Computed values

Calculations on CuAgCdSiS2Te2 (space group C2) with HSE06 yield a V/N of 25.2 Å3/atom.

With LAK, we obtain for LiNO₂ (space group #38) a V/N of 11.8 Å3/atom.

Calculations on ScBi3Se2Te4 (space group Pm) with r2SCAN+D3(BJ) yield a V/N of 31.9 Å3/atom.

With PBEsol, we obtain for CN₂Ni (space group #166) ((0001) in-plane biaxial strain of -4.5%) a V/N of 8.7 Å3/atom. In experiments on unstrained CN2Ni (P63/mmc), the volume is 9.98 Å³/atom (293 K, diffraction).